We ran BEEF-vdW on MoZrSi$_{6}$ (P4/mmm, no. 123) and found that its cell volume per atom is 14.8 Å³/atom.

When AgBa$_{2}$ (R$\bar{3}$m, no. 166) is calculated with PET-OMAD-S (machine-learned potential), the cell volume per atom is 48.2 Å³/atom.

We ran HSE06 on BaS2 (Immm) (+1.2% biaxial strain in the (010) plane) and found that its a-axis lattice constant is 5.455 angstrom, its unit-cell edge length b is 5.564 angstrom, its lattice constant c is 6.118 angstrom, its mass per unit volume is 3.603 g/cm3, its average nearest-neighbor distance is 2.471 angstrom and its minimum first-shell distance around S is 2.090 angstrom. Measurements on unstrained BaS2 (YbS2 type, C2/c) find a density of 3.84 g/cm³ (single crystal, X-ray density, X-ray diffraction).

We ran r2SCAN on elpasolite-type NaK2GaF6 (Fm-3m) and found that its cell volume per atom is 13.9 Å³/atom.

When Cd$_{2}$SiGeP$_{4}$ (I$\bar{4}$, no. 82) is calculated with RPA@r²SCAN, the ΔH$_{mix}$ relative to CdGeP$_{2}$ (I$\bar{4}$2d) and CdSiP$_{2}$ (I$\bar{4}$2d) is -1.084 meV/atom.

We ran PET-MAD-S 1.6 (machine-learned potential) on SnSi$_{2}$CGe$_{2}$ (Imm2, no. 44) and found that its cell volume per atom is 19.1 Å³/atom.

When ZnO (F$\bar{4}$3m, no. 216) is calculated with PBEsol (remark: without LO-TO splitting), the maximum zone-center phonon frequency (no LO-TO splitting) is 384 cm⁻¹. As measured, ZnO (P63mc) has a highest zone-centre phonon of 552 cm⁻¹ (the silent B1 mode, at 10 K, by inelastic neutron scattering, on a single crystal).

When AgTi$_{6}$Te$_{2}$ (P$\bar{6}$2m, no. 189) is calculated with PBEsol, the modulus of rigidity (Hill average) is 48.02 GPa, the Hill-averaged Young's modulus is 127.9 GPa, the C11 is 199.5 GPa, the C12 is 110.6 GPa, the C13 is 89.22 GPa and the C33 is 168.8 GPa.

When NiIrMo$_{2}$ (P4/mmm, no. 123) is calculated with r²SCAN+rVV10, the cell volume per atom is 13.8 Å³/atom.

When Cd$_{2}$Mg$_{2}$Ca (I4/mmm, no. 139) (at the lattice parameters of CaMg$_{2}$Zn$_{2}$) is calculated with HSE06, the theoretical bandgap energy is 0.00 eV.

When α-B is calculated with HSE06, the theoretical E$_{g}$ (direct) is 2.510 eV. Experiment gives B (amorphous) a smallest direct gap of 1.38 eV (film, from spectral dependence of imaginary permittivity, optical constants).

We ran PBEsol on GaRbO$_{2}$ (I$\bar{4}$2d, no. 122) and found that its directionally averaged hole effective mass (harmonic mean) is 2.890 m_e, its modulus of rigidity (Hill average) is 28.86 GPa, its Hill-averaged Young's modulus is 75.83 GPa, its C11 is 143.2 GPa and its C12 is 42.12 GPa.

When InHf (P2$_{1}$/m, no. 11) is calculated with HSE06, the theoretical bandgap energy is 0.00 eV.

When WSnSe$_{2}$Te$_{2}$ (P3m1, no. 156) is calculated with r²SCAN+rVV10 (remark: without LO-TO splitting), the maximum zone-center phonon frequency (no LO-TO splitting) is 268 cm⁻¹.

When Pd$_{4}$Mo (I4/m, no. 87) ((001) biaxial strain, ε$_{∥}$ = +3%, ε$_{⊥}$ = 0) is calculated with LDA (VWN), the theoretical bandgap energy is 0.00 eV.

We ran LDA on GaGeBi (R-3m) (remark: without LO-TO splitting) and found that its maximum zone-center phonon frequency (no LO-TO splitting) is 248 cm⁻¹.